| formula | space group | case | method | result |
|---|---|---|---|---|
| trigonal WNiRbCl6 | P3m1, no. 156 | - | r²SCAN+U+rVV10 | crystal density 3.54 g/cm³; energy above the lowest-energy combination of other phases 53 meV per atom |
| rhombohedral BaNiC2O6 | R-3c, no. 167 | - | r²SCAN | elastic shear modulus 29 GPa; Young's modulus E 78 GPa |
| trigonal TlLiO2 | P3m1, no. 156 | - | r²SCAN | formation energy per atom -1.1 eV per atom |
| tetragonal TaK2Br6 | I4/mmm, no. 139 | - | r²SCAN+rVV10 | cell volume per atom 31 A^3/atom |
| LuFeSi | Pnma | - | r²SCAN | cell volume per atom 17 A^3/atom |
| trigonal InMgSc | P3m1, no. 156 | compare: mixture | PBEsol against the same mixture | ΔE vs. competing-phase mixture (PBEsol) 38 meV per atom |
| monoclinic NiAc3As6 | P2_1/m, no. 11 | - | r²SCAN | cell volume per atom 25 A^3/atom |
| ReCl4 | Cmmm | - | r²SCAN+rVV10 | cell volume per atom 23 A^3/atom |
| NpRhSn | P-62m | - | GGA-PBE | crystal density 11.86 g/cm³; energy above the lowest-energy combination of other phases -65 meV per atom; cohesion energy 5.10 eV per atom; density of states at the Fermi level 1.50 per eV per atom |
| tetragonal Al2NiCo | P4/mmm, no. 123 | - | r²SCAN | cell volume per atom 12 A^3/atom |
| Sm5CuBi3 | P63/mcm | - | the Hubbard-I limit (on PBEsol, with multiplets scaled to measurement) | unoccupied 4f level position (EF = 0) 0.49 eV; lanthanide valence in the Hubbard-I approximation 3 |
| rhombohedral Ni8La | R3m, no. 160 | - | r²SCAN | theoretical band gap 0.0 eV |
| CaFeO2 | I41/amd | - | HSE | theoretical Eg (direct) 3.17 eV; crystal density 4.44 g/cm³ |
| tetragonal Os2W | I4/mmm, no. 139 | - | GGA-PBE | theoretical band gap 0.0 eV |
| monoclinic V4Mn3Cs4O15 | C2/m, no. 12 | - | r²SCAN | site magnetic moment (max.) 4.20 Bohr magnetons; magnetisation μ0M 0.00 T; ferromagnetic stabilization energy relative to the lowest competing magnetic order -6 meV per magnetic atom |
| orthorhombic CdSbO2Cl | Pbcm, no. 57 | - | r²SCAN | cell volume per atom 18 A^3/atom |
| tetragonal Ru5Hf3B2 | P4/mbm, no. 127 | no spin | r²SCAN | crystal density 12.70 g/cm³; cohesion energy 7.03 eV per atom; density of states at the Fermi level 0.59 per eV per atom |
| tetragonal GaBa2AgO5 | P4/mmm, no. 123 | - | r²SCAN | formation energy per atom -2.0 eV per atom |
| monoclinic Na3Ag2CuC6N6 | C2/m, no. 12 | - | r²SCAN | crystal density 2.76 g/cm³; energy above the lowest-energy combination of other phases 216 meV per atom; cohesion energy 4.88 eV per atom |
| rhombohedral Zn3PtTm2 | R-3m, no. 166 | - | r²SCAN | cell volume per atom 18 A^3/atom |
| hexagonal Cs3Sb (cesium antimonide) | P6_3/mmc, no. 194 | - | r²SCAN+rVV10 | formation energy per atom -0.6 eV per atom |
| tetragonal Pt4Ni5V3 | I-4m2, no. 119 | - | r²SCAN | site magnetic moment (max.) 0.87 Bohr magnetons; magnetisation μ0M 0.00 T; magnitude of the spin polarisation P at the Fermi energy 0.0 %; ferromagnetic stabilization energy relative to the lowest competing magnetic order -16 meV per magnetic atom |
| hexagonal CoLi8O6 | P6_3cm, no. 185 | - | r²SCAN | formation energy per atom -1.9 eV per atom |
| tetragonal IrRhMn | P4/mmm, no. 123 | - | r²SCAN | formation energy per atom -0.3 eV per atom |